PbSi4C5 (No. 119); PET-MAD-S 1.6+D3(BJ) (machine-learned potential); Voigt–Reuss–Hill shear modulus 139.1 GPa; VRH-averaged elastic modulus E 335.7 GPa; stiffness matrix element C11 424.7 GPa; stiffness matrix element C12 29.87 GPa; stiffness matrix element C13 121.2 GPa; stiffness matrix element C33 321.4 GPa
Cr3Mn7Al16 (No. 160); PBE; volume per atom 13.9 Å³ per atom
Li3Fe3OF7 (No. 9); PBE+U; maximum local spin moment 3.750 Bohr magnetons
MnFePd3Ni3 (No. 115); SevenNet-0 (machine-learned potential); stiffness matrix element C11 -210.8 GPa; stiffness matrix element C12 510.4 GPa; stiffness matrix element C13 103.0 GPa; stiffness matrix element C33 139.7 GPa; stiffness matrix element C44 54.77 GPa
In5NP3As (No. 9), Cc order with 42% unlike pairs; PBEsol (remark: doubtful: it includes the strain energy of another functional's geometry); formation energy -0.09 eV atom⁻¹
hafnium orthosilicate (HfSiO4) (No. 115); PBEsol (remark: without LO-TO splitting); highest Γ-point phonon frequency 779 cm⁻¹; vs lab value: HfSiO4 (I41/amd): highest zone-centre phonon 1018 cm⁻¹ (Raman spectroscopy)
ordered Sn0.5Ge1.5SiN4 (No. 6), +0.5% biaxial strain in the (010) plane; PBE; length of lattice vector a 8.077 angstrom; b 3.091 angstrom; c 8.179 angstrom; crystallographic density Dx 4.715 g/cm^3; mean nearest-neighbour (NN) spacing 1.815 angstrom; shortest Ge–neighbor distance in the first coordination shell 1.853 angstrom
NaTlSb2Se4 (No. 12), +1% uniaxial strain along [001]; SevenNet-0 (machine-learned potential); ΔE vs. the undeformed cell 0.219 meV atom⁻¹; uniaxial stress σ (positive in tension) 0.247 GPa